Simulation summary

formula & symmetry & system & measured & method & remark & result \\
\hline
rock-salt MoN & - & - & - & SevenNet-0 (machine-learned potential) & doubtful: the cell is unstable against strain in DFT & elastic stiffness coefficient c$_{11}$ 491.3 GPa; elastic stiffness coefficient c$_{12}$ 219.2 GPa; elastic stiffness coefficient c$_{44}$ -66.90 GPa \\
galena (PbS) & No. 225 & - & volume 25.86 Å³/atom (120 K, diffraction) & CHGNet 0.3.0 (machine-learned potential) & - & cell volume per atom 27.2 A^3/atom \\
Sn2Si3C2Ge3 & R3m & +2.4% biaxial strain in the (0001) plane & - & GGA-PBEsol & - & computed band gap 0.00 eV \\
AlB5N5P & P3m1 & at 8 GPa & - & PBE+D3(BJ) & - & cell volume per atom 8.3 A^3/atom \\
Mg5CdO6 & C2/m & - & - & GGA-PBE & - & formation energy from the elements -2.39 eV atom⁻¹ \\
GeSn$_2$N$_4$ & No. 11 & -1% axial strain in the [001] direction & - & AM05 & - & electron effective mass 0.11 mₑ \\
MoSSe & No. 8 & under biaxial strain of -1.2% in the (100) plane & - & PBE+D3(BJ) & - & hole effective mass m$_h$* harmonically averaged over directions 0.897 mₑ; strain energy E$_s$ 4.498 meV/atom; mean in-plane normal stress in the tension-positive convention -3.125 GPa \\
ZnPbAl & P4mm & - & - & SevenNet-0 (machine-learned potential) & - & elastic stiffness coefficient c$_{11}$ 46.48 GPa; elastic stiffness coefficient c$_{12}$ 35.57 GPa; elastic stiffness coefficient c$_{13}$ 39.89 GPa; elastic stiffness coefficient c$_{33}$ 58.61 GPa; elastic stiffness coefficient c$_{44}$ -0.67 GPa \\